* Y2Br4ICl [Cm]: DD-r²SCANH calculated smallest direct gap 6.182 eV
* monoclinic YSr₂SbO₆ [C2/m]: DD-RSH-CAM+SOC calculated smallest direct gap 7.539 eV
* monoclinic Nb₂PbO₆ [C2/m], (001)-plane biaxial strain: -1.5%: ωB97X calculated smallest direct gap 9.114 eV
* GeSi3 [P3m1]: B1WC calculated smallest direct gap 1.479 eV
* Mo3WSSe7 [Pm]: GFN1-xTB (tight binding) (remark: doubtful: it relaxed to a cell whose proportions differ from the given one's by over 8%) calculated smallest direct gap 1.116 eV
* tetragonal SnBaN₂ [P4/nmm], in the unit cell of BaTiN₂: HISS calculated smallest direct gap 1.718 eV
* orthorhombic ordered Sc₀.₇₅Al₀.₂₅N [Cmmm]: hybrid DFT (HSE06) calculated smallest direct gap 1.314 eV
* ZnO2 [Pa-3], -4.5% biaxial strain in the (001) plane, other dimensions held: DD-r²SCANH calculated smallest direct gap 6.106 eV
* rhombohedral LaK₂RbBr₆ [R3], under biaxial strain of +1% in the (0001) plane, other dimensions fixed: r²SCAN+D3(BJ) calculated smallest direct gap 4.538 eV
* Cd3Zn4Te7 [R3m]: hybrid DFT (HSE06) calculated smallest direct gap 1.659 eV, hole mass (harmonic mean over directions) 0.289 m_e
* β′-MoO₃ [P2₁/c], (001)-plane biaxial strain: +1%: hybrid DFT (HSE06) calculated smallest direct gap 2.365 eV; vs observed: MoO3 (orthorhombic alpha-MoO3, Pnma): smallest direct gap = 3.2 eV (nanostructure, diffuse reflectance spectroscopy)
* Be3ZnS2Se2 [R3m], -3% biaxial strain in the (0001) plane: B1WC calculated smallest direct gap 3.340 eV